DFT results

Ni [No. 225] by optB88-vdW//rev-vdW-DF2 (remark: only collinear orders in a small cell were searched) -> total magnetic moment per formula unit 0.61 Bohr magnetons, maximum on-site magnetic moment 0.61 Bohr magnetons; vs observed: ordered moment 0.62 μB (for Ni, neutron scattering)